hexagonal Sc-Pd-Ga compound Sc₃PdGa₅ (space group P-62m) by MS-B86bl → cell volume per atom 17.5 A^3/atom
Ag2Cu2TiS4 (space group I-42m) by optB86b-vdW → cell volume per atom 19.7 A^3/atom
1T-titanium diselenide (space group P-3m1), +2.4% strain applied along the [1-100] axis by DFT (LDA) → cell volume per atom 20.1 A^3/atom; vs experimental value: unstrained TiSe2 (P-3m1): volume 21.60 Å³/atom (diffraction)
tetragonal Ti-Cu compound Ti₃Cu₂ (space group I4/mmm) by DFT-PBEsol → cell volume per atom 14.4 A^3/atom
HfZrGa (space group P63/mmc) by DFT (LDA) → cell volume per atom 18.5 A^3/atom
LuOs2Si2 (space group I4/mmm) by AM05+U → cell volume per atom 16.0 A^3/atom
cubic Zn-Ga compound ZnGa₇ (space group Fm-3m) by DFT-HSE06 → cell volume per atom 18.1 A^3/atom
rhombohedral Zr₂CO (space group R-3m), +0.5% strain applied along the [0001] axis by OFR2 → cell volume per atom 12.5 A^3/atom
orthorhombic Ag₂CdSiS₂Te₂ (space group Fmm2) by DFT-r2SCAN → cell volume per atom 26.7 A^3/atom
triclinic AgMgBO₃ (space group P-1) by DFT (LDA) → cell volume per atom 10.6 A^3/atom
cubic ordered TiPtSn₀.₂₅Si₀.₇₅ (space group P-43m) by DFT (LDA) → cell volume per atom 16.9 A^3/atom
orthorhombic Ti-Fe-Pt compound TiFePt₂ (space group Fmmm) by DFT-r2SCAN → cell volume per atom 14.4 A^3/atom
rhombohedral Cd₆HgSe₃Te₄ (space group R3m) by DFT-HSE06 → cell volume per atom 32.6 A^3/atom
cubic Mg₃BeTe₄ (magnesium beryllium telluride) (space group P-43m) by DFT-r2SCAN → cell volume per atom 30.8 A^3/atom
tetragonal Li₂CdI₄ (lithium cadmium iodide) (space group P-42m), -1.2% (001) biaxial strain by DFT-r2SCAN → cell volume per atom 36.9 A^3/atom
rhombohedral Ti₂In₂N (titanium indium nitride) (space group R-3m) by DFT-PBEsol → cell volume per atom 16.1 A^3/atom
LuScHfC2 (space group Imm2) by DFT-HSE06 → cell volume per atom 16.2 A^3/atom
Ti5VCN5 (space group P3m1) by DFT-r2SCAN → cell volume per atom 9.4 A^3/atom
orthorhombic ordered ZnS₀.₂₅Te₀.₇₅ (space group Amm2) by DFT-r2SCAN → cell volume per atom 26.2 A^3/atom
PdSn (space group P63/mmc) by SG4 → cell volume per atom 19.7 A^3/atom; vs experimental value: PdSn (Pnma): volume 18.74 Å³/atom (diffraction)
tetragonal Pd-Cu compound PdCu₂ (space group I4/mmm) by EAM (force field) (remark: doubtful: it relaxed to a cell whose proportions differ from the given one's by over 8%) → cell volume per atom 13.3 A^3/atom
orthorhombic Y-Pt-Au compound Y₂Pt₂Au (space group Immm) by DFT-PBEsol → cell volume per atom 20.7 A^3/atom
orthorhombic ordered Rb₀.₅K₀.₅BrF (space group Cmcm), -1.5% (100) biaxial strain by DFT-r2SCAN → cell volume per atom 24.9 A^3/atom
rhombohedral NaDyS₂ (sodium dysprosium sulfide) (space group R-3m), +1% (11-20) biaxial strain by DFT-PBEsol → cell volume per atom 22.3 A^3/atom